According to HSE06+D3(BJ), HgPbBr₂I₂ (#12) has a calculated smallest direct gap of 2.645 eV and a hole mass (harmonic mean over directions) of 0.585 m_e.

According to CHGNet 0.3.0+D3(BJ) (machine-learned potential), TeSe₂ (#166) (remark: doubtful: it relaxed to a cell whose proportions differ from the given one's by over 8%) has a volume of 25.9 Å³ per atom.

At the PET-OMat-S (machine-learned potential) level, GaZnIr (#189) shows a volume of 15.0 Å³ per atom.

According to PBE0, Sb2Sc2SeS3Te2 (Cm) has a calculated band gap of 1.79 eV.

According to r2SCAN, AlTa₂TiC₂ (#194) has a resistivity from phonons at 300 K (in the basal plane) of 15.51 μΩ cm, a resistivity from phonons at 300 K (along c) of 51.58 μΩ cm, an electron-phonon coupling constant λ of 0.285 and an electrons' mean free path at 300 K of 9.855 nm.

At the optB88-vdW level, MnAg8 (I4/mmm) (remark: not the ground state) shows a magnetic moment of 0.48 μB per atom.

At the PET-MAD-S 1.6 (machine-learned potential) level, In2Ga3AlSb6 (P3m1) shows a bulk modulus of 46 GPa.

According to HSE06, CaRbCsBr₄ (#107) (on the lattice of CsRbCaCl4) has a calculated smallest direct gap of 5.900 eV.

According to HSEsol+SOC, Ge3S3Se2Te (P3m1) (on the lattice of Hf3S3Se2Te) has a density of states within about 0.2 eV of the Fermi level of 0.280 states/eV per atom.

At the HSE06+D3(BJ) level, GeS₂ (#186) shows a calculated smallest direct gap of 1.710 eV.

At the PBE0-1/3 level, Mg5S4Te (I-4m2) shows a lowest optical phonon at the zone centre (negative if imaginary) of 54.05 cm⁻¹.

At the HISS level, FeSb2 (I4/mcm) (on the lattice of FeBi2) shows a density of states within about 0.2 eV of the Fermi level of 0.421 states/eV per atom, a spin polarisation near the Fermi level of 7.70 % and a largest spin moment on one atom of 3.526 μB.

At the HSE06 level, Co₂CdO₃ (#156) (remark: not the ground state) shows a shear modulus (Hill average) of 29.88 GPa, a Young's modulus (Hill average) of 83.12 GPa, an elastic constant C11 of 176.3 GPa, an elastic constant C12 of 100.7 GPa, an elastic constant C13 of 92.35 GPa and an elastic constant C33 of 224.4 GPa.

According to PBEsol, AuNb₂C (#166) (remark: without LO-TO splitting) has a highest zone-center phonon of 666 cm⁻¹.

According to HSE03, AuGa2 (C2/c) (on the lattice of AuSn2) has a calculated band gap of 0.00 eV. Experimentally, unstrained AuGa2 (CaF2 type, Fm-3m) has a band gap of 0 eV (a metal, no gap).

According to HSE06, Ga₂Au₂ScSr (#164) has a calculated band gap of 0.00 eV.

According to PBEsol, AlCuAgSc (#216) has a bulk modulus of 113 GPa.

At the optB88-vdW level, fluorite-type Sn₂Pt (+1% biaxial strain in the (111) plane) shows a volume of 24.5 Å³ per atom. When unstrained Sn2Pt (Fm-3m) is measured, the volume is 22.25 Å³/atom (diffraction).

According to PBEsol, BaRaSe2 (Pmmn) (2 + 2 superlattice) has a volume of 36.8 Å³ per atom.

At the DD-r2SCANH level, MgZn4SSe4 (I-4m2) (+2% uniaxial strain along [001], other dimensions held) shows a calculated band gap of 3.09 eV.

At the r2SCAN+SOC level, GaInAsSb (#99) (+0.75% biaxial strain in the (001) plane) shows a volume of 26.2 Å³ per atom.

According to LAK, tetragonal InTe (I4/mcm) has a calculated band gap of 0.37 eV. Experimentally, it has a band gap of 0.22 eV (polycrystal, optical absorption).

At the PET-OMAD-S (machine-learned potential) level, Ga₂Al (#227) shows a volume of 18.1 Å³ per atom.

At the PBEsol level, LaCa (R-3m) shows a resistivity times mean free path, ρλ (in the basal plane) of 11.08 10⁻¹⁶ Ω m² and a resistivity times mean free path, ρλ (along c) of 14.95 10⁻¹⁶ Ω m².